Simulation summary

B2 CoAl, -1% biaxial strain in the (001) plane by GGA-PBEsol → density of states within about 0.2 eV of the Fermi level 0.401 states/eV per atom, mean Fermi velocity 2.965 10⁵ m/s, Drude plasma energy (mean over directions) 4.085 eV, Drude plasma energy (in the basal plane) 4.004 eV, Drude plasma energy (along c) 4.242 eV, resistivity times mean free path, ρλ (mean over directions) 16.49 10⁻¹⁶ Ω m²
hexagonal diamond Si (space group P63/mmc) by B3PW91 → calculated smallest direct gap 2.261 eV; vs experiment: Si (crystalline silicon, Fd-3m): smallest direct gap = 3.35 eV (E0' transition)
rhombohedral Bi (space group R-3m), at 4 GPa by GGA-PBEsol → volume 31.8 Å³ per atom; vs experiment: Bi (R-3m) at ambient pressure: volume = 35.39 Å³/atom (diffraction)
rutile-type IrO2, at 6 GPa by GGA-PBEsol → resistivity from phonons at 300 K (in the basal plane) 6.538 μΩ cm, resistivity from phonons at 300 K (along c) 10.63 μΩ cm, electron-phonon coupling constant λ 0.155, electrons' mean free path at 300 K 17.11 nm; vs experiment: IrO2 (rutile, P42/mnm) at ambient pressure: resistivity = 28 μΩ cm (single crystal, in the basal plane, 300 K, resistivity), resistivity = 49 μΩ cm (single crystal, along c, 300 K, resistivity)
AlB2-type YB2, at 3 GPa by GGA-PBEsol → change in volume -1.666 %
α-Sn (space group Fd-3m), at 0.5 GPa by GGA-PBEsol → density of states within about 0.2 eV of the Fermi level 0.066 states/eV per atom
ZnSe, -1.5% biaxial strain in the (001) plane by GGA-PBE → electron effective mass 0.09 electron masses; vs experiment: unstrained ZnSe (F-43m): electron mass = 0.16 m_e (298 K, density-of-states)
CaO by GGA-PBE → shear modulus (Hill average) 75.20 GPa, Young's modulus (Hill average) 182.4 GPa, elastic constant C11 204.0 GPa, elastic constant C12 56.63 GPa, elastic constant C44 76.22 GPa; vs experiment: shear modulus = 81.4 GPa (rock salt, 298 K, Hill average of single-crystal constants, ultrasonic pulse), Young's modulus = 200 GPa (ceramic), C11 = 224 GPa (lime, single crystal, 298 K), C12 = 59 GPa (NaCl type, single crystal, 298 K), C44 = 81 GPa (NaCl type, single crystal, 298 K)
Au5Sn (space group R32) by MACE-MPA-0 (machine-learned potential) → volume 19.0 Å³ per atom; vs experiment: volume = 17.88 Å³/atom (diffraction)
K2NiF4-type Cs2CdCl4 (space group I4/mmm) by vdW-DF2 → volume 36.4 Å³ per atom; vs experiment: volume = 33.36 Å³/atom (diffraction)
Pt3Au (space group Pm-3m) by GGA-PBEsol → calculated band gap 0.00 eV
Ti2Ga (space group P63/mmc), -4.5% biaxial strain in the (0001) plane by r²SCAN → volume 14.9 Å³ per atom; vs experiment: unstrained Ti2Ga (P63/mmc): volume = 16.15 Å³/atom (diffraction)
RbInTe2 (space group I4/mcm) by WC → electron effective mass 0.28 electron masses
B3N2P (space group I-4m2) by MACE-MPA-0+D3(BJ) (machine-learned potential) (remark: doubtful: it relaxed to a cell whose proportions differ from the given one's by over 8%) → elastic constant C44 165.7 GPa, Poisson's ratio (Hill average) 0.257, Vickers hardness (empirical estimate) 20.70 GPa, longitudinal speed of sound in a polycrystal 11.11 km/s, transverse speed of sound in a polycrystal 6.355 km/s, elastic Debye temperature 1076 K
InAuPdSb (space group P3m1) by PW91 → volume 22.0 Å³ per atom
LiCuGa2Te4 (space group I-4) by GGA-PBEsol → longitudinal speed of sound in a polycrystal 3.518 km/s, transverse speed of sound in a polycrystal 1.857 km/s, elastic Debye temperature 203.9 K